Simulation summary

According to DFT-PBEsol, Mg2Ir3Zn3 [Amm2] has a density of states within about 0.4 eV of the Fermi energy of 0.537 states/eV per atom.
According to MS-B86bl, orthorhombic LaYNi2Ge4 [Amm2] has a theoretical bandgap of 0.00 eV.
According to r2SCAN+D3(BJ), cubic In15RuSb16 [I-43m] has a max. atomic spin moment ms of 0.617 Bohr magnetons.
According to DFT-r2SCAN, a (010)-oriented orthorhombic K2AgVS4 surface [Fddd] (film 12.8 angstroms in thickness) has an E_vac − E_CBM of 3.92 eV.
According to r2SCAN+D3(BJ), Nb4C2SiGe [P-6m2] has a heat of formation of -0.65 eV/atom.
According to DFT-r2SCAN, a two-dimensional (2D) nanosheet of rhombohedral SiP [R3m] (layer count 2) has a theoretical smallest valence-to-conduction band gap at the same k-point of 2.268 eV. Experimentally, bulk SiP (Cmc21) has a band gap of 1.71 eV.
According to PET-OMat-S (machine-learned potential), the neutral Al self-interstitial in trigonal ordered In0.875Al0.125As0.375Sb0.625 [P3m1] (vs. pure elements, 48 atoms/cell) has an energy of formation of 1.40 eV.
According to DFT-r2SCAN, a Ti substitutional on vanadium (site 6 of 6) in trigonal MgV2O4 [P3m1] (1 out of 12) has a unit-cell parameter a of 5.942 Å, a c lattice constant of 14.58 Å, a mean distance between the dopant and its 4 nearest neighbours of 1.854 Å and a relative change in volume per atom of 0.456 %.
According to DFT-HSE06, the (100) surface of V3Cu [Cmmm] (9.2 Å film) has a work function φ of 3.71 eV.
According to DFT-PBEsol, cubic Ta3Ga2N [P4_132] has a lowest optical phonon frequency at Γ (imaginary shown as negative) of 95.04 cm^-1.
According to DFT-PBEsol, the (100) surface of AuAsTe [C2/m] (11.5 Å film) has a density of states within about 0.2 eV of the Fermi energy of 0.169 states/eV per atom.
At the DFT-r2SCAN level, a Ge substitutional on Fe in full-Heusler Co2FeAl (1 out of 8) shows a unit-cell parameter a of 5.663 Å, a mean distance between the dopant and its 8 nearest neighbours of 2.457 Å and a relative change in volume per atom of 0.199 %.
At the DD-RSH-CAM level, tetragonal ordered Na0.5Li0.5BeSb [P4mm] shows a theoretical bandgap of 1.22 eV.
According to HISS+SOC, a (110)-oriented tetragonal TaNi2Al3 surface [P4/mmm] (film 6.1 angstroms in thickness) (remark: doubtful: it includes the strain energy of another functional's geometry) has a surface energy of 2.16 J/m².
According to HISS+SOC, a (110)-oriented orthorhombic Bi2OSF2 surface [Pmc2_1] (film 6.9 angstroms in thickness) has an ionization potential of 7.44 eV.
At the TASK level, a (11-20)-oriented rhombohedral ordered Mg0.5Hg0.5S surface [R-3m] (film 5.9 angstroms in thickness) shows an E_vac − E_CBM of 2.80 eV.
At the DFT-PBEsol level, a (110)-oriented orthorhombic Pd5Sn surface [Cmme] (film 4.5 angstroms in thickness) shows a density of states within about 0.2 eV of the Fermi energy of 1.064 states/eV per atom.
At the DFT (LDA) level, the (110) surface of Sc2SbTe [P4/mmm] (14.5 Å film) (remark: doubtful: it includes the strain energy of another functional's geometry) shows a surface energy of 0.65 J/m².
According to DFT-r2SCAN, a (010)-oriented orthorhombic Cr5Fe3 surface [Cmmm] (film 5.9 angstroms in thickness) (remark: doubtful: the reference from which the result counts may be unsound) has a surface energy of 2.35 J/m².
According to DFT-r2SCAN, O substituting for F (1-fold site) in PdF4 [Fdd2] (12.5% O) has a unit-cell parameter a of 9.206 Å, a b of 9.357 Å, a c lattice constant of 5.940 Å, a d_avg (doped site to nearest atom) of 1.836 Å and a relative change in volume per atom of 2.286 %.
According to DFT-PBEsol, C substituting for N in η-Ti3N2 [R-3m] (1 in 14) has a density of states within about 0.4 eV of the Fermi energy of 0.554 states/eV per atom.
At the DFT-r2SCAN level, Ir substituting for Ni in a sheet of NiS2 (1 in 8) shows a ΔE_sub of 1.14 eV.
At the MS-PBEl level, neutral Xe at an interstitial site in trigonal CaInVF6 [P312] (vs. pure elements, 27 atoms/cell) (remark: doubtful: it includes the strain energy of another functional's geometry) shows an energy of formation of 1.44 eV.
According to r2SCAN+rVV10, Pd3Se4 [R-3m] has a density of states within about 0.4 eV of the Fermi energy of 0.378 states/eV per atom.
According to DFT-r2SCAN, tetragonal WPd12In3 [P4/mmm] has a unit-cell parameter a of 3.957 Å and a c lattice constant of 16.04 Å.
According to DFT-PBEsol, monoclinic ordered Sc0.2In0.4Al0.2Ga0.2N [Cm] has an ε(0) of 11.7.
According to DFT-HSE06, the (100) surface of Mg4AgCu [I422] (9.7 Å film) (remark: doubtful) has a density of states within about 0.2 eV of the Fermi energy of 0.341 states/eV per atom.
According to PET-MAD-S 1.6 (machine-learned potential), Hf4Ti8Bi3Sb [Cm] has a K0 of 99 GPa.
According to DFT-HSE06, a neutral vacant Hf site (site 1 of 2) in hexagonal Hf4GaC2Se [P-6m2] (32-site supercell) has a density of states within about 0.4 eV of the Fermi energy of 0.235 states/eV per atom.
At the HSEsol+SOC level, a (100)-oriented tetragonal HfRhPtIn surface [I-4m2] (film 6.3 angstroms in thickness) shows a density of states within about 0.2 eV of the Fermi energy of 0.624 states/eV per atom.
At the DFT-r2SCAN level, a neutral vacant Pt site (site 1 of 2) in tetragonal MoPt3 [I4/mmm] (36-site supercell) shows a density of states within about 0.4 eV of the Fermi energy of 0.753 states/eV per atom.
According to TM, a neutral Lu-on-K antisite defect in rhombohedral KLuO2 [R-3m] (28-site supercell) (remark: doubtful: the moment doesn't fit the electron count, so bands are partly filled on this k-mesh) has a net μ_spin per cell of 1.458 Bohr magnetons and a max. atomic spin moment ms of 0.521 Bohr magnetons.